Calculated properties

LDA gives BN (P63/mmc) a volume per atom of 8 Å3/atom. In experiments on it, the volume is 9.04 Å³/atom (diffraction).